Calculated properties

HISS+SOC gives orthorhombic CsBeF<sub>3</sub>(001) in P2<sub>1</sub>2<sub>1</sub>2<sub>1</sub> (12.9 Å film) a computed bandgap energy of 9.13 eV.
DFT-HSE06 gives monoclinic Nb<sub>2</sub>CoRuAl in C2/c a computed bandgap energy of 0.00 eV.
HISS gives tetragonal Zr<sub>2</sub>MnRh(110) in P4/mmm (11.3 Å film) a computed bandgap energy of 0.00 eV.
HSE12 gives monoclinic SrAuSbTe<sub>3</sub>(010) in P2<sub>1</sub>/m (6.6 Å film) a computed bandgap energy of 1.44 eV.
sX-LDA predicts that tetragonal InAl<sub>2</sub>P<sub>2</sub>Sb(100) in I-4m2 (6.2 Å film) has a computed bandgap energy of 0.25 eV.
HSEsol gives the (001) surface of Pd2Au2AgCu2 in C2/m (17.7 Å film) a computed bandgap energy of 0.00 eV.
DFT-r2SCAN gives tetragonal Cs<sub>2</sub>GeI<sub>4</sub>(100) in I4/mmm (5.8 Å film) a computed bandgap energy of 1.88 eV.
DFT-HSE06 gives AlB2-type chromium diboride(10-11) (5.8 Å film) a computed bandgap energy of 0.00 eV. Measurements on bulk CrB2 (P6/mmm) find a band gap of 0 eV (a metal, no gap).